DFT results

[PW91] Y2O3 (yttria) [R-3c, no. 167], (0001) slab, 5.1 Å film: VBM depth below vacuum = 3.41 eV
[WC] (11-20)-oriented wurtzite aluminium phosphide surface, 5.8 Å film: VBM depth below vacuum = 5.82 eV
[PW91] (11-20)-oriented Sc3AlN4 surface [R-3m, no. 166], 6.3 Å film: VBM depth below vacuum = 3.55 eV
[HSE06] Sn2ZrPtS4Se4, neutral Sn antisite on the Se site (next to 2 Sn and 1 Zr) in a sheet, 36-atom cell (remark: doubtful: the step to a band edge, which was taken from another method's bands, may not hold here): VBM depth below vacuum = 5.01 eV
[rev-vdW-DF2] PtPdSe2S2 [Pc, no. 7], 2D form, 1 layer: VBM depth below vacuum = 5.44 eV
[MS2] WS2 (tungsten disulphide) [P63/mmc, no. 194], 2D form, 2 layers: VBM depth below vacuum = 5.42 eV [lab value: WS2 (R3m): ionisation energy = 5.74 eV (film, 1 layer)]
[PBEsol] (11-20)-oriented In2NP surface [P3m1, no. 156], 7.6 Å film: VBM depth below vacuum = 5.26 eV
[r²SCAN] (11-20)-oriented AlBNSb surface [P3m1, no. 156], 6.8 Å film: VBM depth below vacuum = 4.51 eV